PET-MAD-S 1.6 (machine-learned potential) predicts that NbHfN₂ (010) in C2/m (4.6 Å thin film) has a surface energy per unit area of 2.81 J m-2.

rev-vdW-DF2 predicts that γ-CuTi-type AgZr (110) (9.7 Å thin film) (remark: doubtful: it includes the strain energy of another functional's geometry) has a surface energy per unit area of 1.67 J m-2.

PBEsol predicts that In substituting for Si in ZrSiC2 in R3m (1 in 7) has a substitution energy E_sub of 1.89 eV.

PBEsol predicts that Pd₂Si (dipalladium silicide) in P-62m has a mean atomic volume of 13.9 Å^3/atom. In experiments on it, the volume is 13.94 Å³/atom (diffraction).

HSE06 gives a neutral Se-on-Hf antisite in a sheet of Hf3TiSe8 (36-atom cell) an electron affinity of 4.92 eV.

PBEsol predicts that TiGeO₄ in P6₃mc (remark: doubtful: the cell and its end members may not have kept one structure) has an excess enthalpy over a mechanical mixture of P63/mmc TiO₂ and P63/mmc GeO₂ of -55.07 meV atom⁻¹.

HSEsol predicts that indium monoantimonide-I (110) (14.1 Å thin film) has an IP of 4.97 eV. When it is measured, the ionisation energy is 4.77 eV (single crystal, (110) face, 300 K, p-type, 5e14 cm-3, photoelectric emission).

LDA predicts that MoReS4 in Cm has a mean atomic volume of 16.6 Å^3/atom.

PBEsol gives a neutral Te vacancy (next to 1 Cd and 3 Zn) in CdZnTe2 in P3m1 (36-atom cell) a calculated widest band gap in the vicinity of the Fermi level of 0.789 eV and a calculated energy gap between occupied and unoccupied states of 0.789 eV.

PBE gives a (10-11) film of Zr (about 10 Å thick) a lattice parameter a of 3.230 Å, a unit-cell edge length b of 6.103 Å, an average nearest-neighbour interatomic distance of 3.071 Å and a thickness between the outermost atoms of 7.549 Å.

r²SCAN+D3(BJ) predicts that a (11-20) slab of NaBiS₂ (sodium bismuth disulfide) in R-3m (8.0 Å thin film) has an IP of 4.92 eV.

HSE06@PBE predicts that ordered Cd₀.₅Zn₀.₅O (11-20) in P3m1 (5.2 Å thin film) has an electron affinity of 4.63 eV.

PBEsol gives ordered Mg₀.₅Zn₀.₅O in Pmc2₁ a calculated widest band gap in the vicinity of the Fermi level of 2.029 eV and a calculated energy gap between occupied and unoccupied states of 2.029 eV. Experiment gives Mg0.5Zn0.5O (alloy) a band gap of 4.5 eV (film, metastable solid solution).

GFN1-xTB (tight binding) predicts that nitrogen replacing sulfur (N_S) (next to 3 Mo) in ordered Mo₀.₅W₀.₅S₂ in P-6m2 (-1% (0001) epitaxial strain, dopant fraction 1/16) has a calculated widest band gap in the vicinity of the Fermi level of 0.695 eV and a calculated energy gap between occupied and unoccupied states of 0.000 eV. In the lab, undoped Mo0.5W0.5S2 (alloy, P63/mmc) shows a band gap of 1.4 eV (photoluminescence at ambient conditions).

PBE+D3(BJ) predicts that SrO₁₀ in P4/mcc has an electronic DOS in a window of about ±0.4 eV centered on the Fermi energy of 0.568 states/eV per atom.

PET-MAD-S 1.6 (machine-learned potential) predicts that Nb₃CN₂ (010) in Amm2 (4.6 Å thin film) has a surface energy per unit area of 3.01 J m-2.

PBE gives NiAs-type chromium(II) telluride an electronic DOS in a window of about ±0.2 eV centered on the Fermi energy of 0.558 states/eV per atom, an avg. Fermi velocity vF of 3.750 10⁵ m/s, a spin polarization near EF of 41.72 % and a maximum spin magnetic moment on a single atom of 3.361 μ_B. Measurements on it find an ordered moment of 2.45 μB (NiAs type, for Cr).

PBE gives a sheet of HfSe2 a lattice parameter a of 3.772 Å, an average nearest-neighbour interatomic distance of 2.688 Å, a thickness between the outermost atoms of 3.152 Å and a mean nearest-neighbour (NN) distance of selenium for a coordination number of 3 of 2.688 Å.

LDA predicts that a neutral silicon vacancy (V_Si) in wurtzite Si₀.₅Ge₀.₅ (supercell of 36 atoms, under germanium-rich conditions) (remark: doubtful: it includes the strain energy of another functional's geometry) has a formation energy of 2.84 eV.

PBE predicts that ordered In₀.₅Al₀.₅Sb (11-20) in R3m (9.1 Å thin film) has an average nearest-neighbour interatomic distance of 2.733 Å, a slab thickness between the outermost nuclei of 7.745 Å and a shortest interatomic distance of 2.683 Å.

PBE0@PBE gives the (11-20) surface of Ga3AlAs4 in P3m1 (10.1 Å film) an IP of 5.89 eV.

PBE predicts that a (111)-oriented film of CoSi₂ (cobalt disilicide) (≈12-Å-thick layer) has a calculated band gap Eg of 0.00 eV.

PBE+D3 gives rocksalt caesium chloride (001) in Fm-3m (13.8 Å thin film) a surface energy per unit area of 0.22 J m-2.

r2SCAN gives Mg₃STe₂ (11-20) in P3m1 (8.7 Å thin film) an IP of 6.09 eV.